r²SCAN predicts that ZrVO4 (Pc) has an average bond length from Zr to its 7 closest atoms of 2.151 Å. PET-OMat-S (machine-learned potential) predicts that CaLa₂Te₃ (#164) has a lowest q = 0 optical phonon frequency ν_opt (minus sign if imaginary) of 68.70 cm-1. r²SCAN gives La₂Ag₄ZnIn₃ (#38) (remark: doubtful: the cell and its end members may not have kept one structure) an enthalpy of mixing ΔH_mix from the I4/mmm end members LaAg₂Zn₂ and LaAg₂In₂ of 1.045 meV atom⁻¹. HSE06 gives SrMgGa₄ (#187) an E_f of -0.35 eV/atom. HSE06 predicts that Ba3P2O2Se6 (P-3m1) has a computed lowest direct bandgap of 1.962 eV. r²SCAN gives MgS₂ (#58) (remark: without LO-TO splitting) an ω_max(Γ) of 506 cm-1. BEEF-vdW gives LaAu₃Ge (#8) (remark: doubtful: it relaxed to a cell whose proportions differ from the given one's by over 8%) a volume of 22.4 Å3/atom. BEEF-vdW predicts that CdI2-type SiS₂ (uniaxial [112̄0] strain of +1%, laterally clamped) (remark: without LO-TO splitting) has an ω_max(Γ) of 558 cm-1. As measured, unstrained SiS2 (bulk chain structure of edge-sharing tetrahedra, Ibam) has a highest zone-centre phonon of 630 cm⁻¹ (Raman). HSE06 predicts that PdP₂O₆ (#53) (+1.5% uniaxial strain parallel to [100]) has a cell parameter a of 12.63 Å, a length of lattice vector b of 4.662 Å, a unit-cell parameter c of 4.347 Å, a D_calc of 3.430 g/cm3, a mean NN distance of 1.570 Å and a min. O–1NN distance of 1.492 Å. Measurements on PdP2O6 (Pmna) find a = 12.472, b = 4.571, c = 4.233 Å (diffraction, on the paper's own axes). HSE06 predicts that B2 VRu (+3% uniaxial strain parallel to [111]) has a DOS near EF (about ±0.2 eV) of 1.183 states/eV per atom, an average Fermi velocity of 4.019 10⁵ m/s, a strain energy of 5.339 meV atom⁻¹ and a σ (uniaxial, tension positive) of 5.627 GPa. MACE-MPA-0 (machine-learned potential) gives Sr₂TlInBrCl₅ (#1) a volume of 36.0 Å3/atom. HSE06+BSE gives MgZnO2 (P3m1) (+3% uniaxial strain along [0001]) a refractive index at 589 nm including excitonic effects of 1.974. PBEsol predicts that LaInTe₂ (#160) (+1% uniaxial strain parallel to [112̄0]) has a strain energy of 0.301 meV atom⁻¹ and a σ (uniaxial, tension positive) of 0.267 GPa. r2SCAN+D3(BJ) predicts that In₂Si₄O₁₁ (#2) (remark: without LO-TO splitting) has an ω_max(Γ) of 1073 cm-1. PET-OMat-S (machine-learned potential) gives InAl₂B₂N₅ (#44) (remark: without LO-TO splitting) an ω_max(Γ) of 917 cm-1. PBEsol gives Nb₂Cu (#11) (cell parameters taken from V₂Cu) a lowest q = 0 optical phonon frequency ν_opt (minus sign if imaginary) of 125.4 cm-1.